Simulation summary

* Au₂CuIn₃PdSn (Pmm2, No. 25), (1+1) SL: r2SCAN+SOC density of states within about 0.4 eV of the Fermi level 0.337 states/eV per atom
* AlGaP₂ (P3m1, No. 156): GLLB-SC electron effective mass 0.30 m_e
* CoPd (P6̄m2, No. 187), (1+1) SL: r2SCAN meta-GGA density of states within about 0.4 eV of the Fermi level 0.912 states/eV per atom, spin polarisation near the Fermi level -71.69 %, largest spin moment on one atom 2.137 μB [experiment: CoPd (alloy, Fm-3m): ordered moment 2 μB (for Co, neutron diffuse scattering)]
* Ge₂S₅Sb₂, two-dimensional (2D) nanosheet, 180°-twisted bilayer with S directly above non-interfacial S: DFT-LDA electron affinity 5.03 eV
* Al₂AsSb (R3m, No. 160): DFT-LDA volume 25.6 Å³/atom
* AlSbO4 (P63mc): DFT (PBE) volume 24.1 Å³/atom
* RbSnBr3 (Pm-3m): PBE+D3(BJ) computed band gap 0.33 eV
* HgSeTeZn (R3m, No. 160): SevenNet-l3i5 (machine-learned potential) formation energy -0.33 eV/atom
* CHfNZr (Pm, No. 6), (2+2) SL: PET-OMAD-S (machine-learned potential) formation energy -1.51 eV/atom
* Ga₂SSe, two-dimensional (2D) nanosheet: DFT-LDA (remark: doubtful) ionization potential 6.17 eV
* MoNbSSe₃ (Pmm2, No. 25): r2SCAN+rVV10 volume 20.8 Å³/atom
* C₄Nb₃Ta (Pmm2, No. 25): MACE-MPA-0 (machine-learned potential) shear modulus (Hill average) 148.6 GPa, Young's modulus (Hill average) 390.2 GPa, highest zone-centre vibration of the computed cell 644.9 cm⁻¹
* Cs2CdPbBr6 (P4/mmm), 2 + 2 superlattice: r2SCAN meta-GGA formation energy -1.58 eV/atom
* CrV (Pm3̄m, No. 221), (1+1) SL: DFT (PBEsol) density 7.180 g/cm³, mean distance to the nearest neighbour 2.491 Å, lattice constant a 2.877 Å, mean distance from V to its 8 nearest neighbours 2.491 Å, mean distance from Cr to its 8 nearest neighbours 2.491 Å
* CFLa₂ (R3̄m, No. 166): PET-MAD-S 1.6 (machine-learned potential) shear modulus (Hill average) 48.18 GPa, Young's modulus (Hill average) 117.5 GPa, elastic constant C11 141.0 GPa, elastic constant C12 41.45 GPa, elastic constant C13 38.56 GPa, elastic constant C33 113.7 GPa
* cubic perovskite BaGeO3 (Pm-3m): DFT (PBEsol) volume 12.1 Å³/atom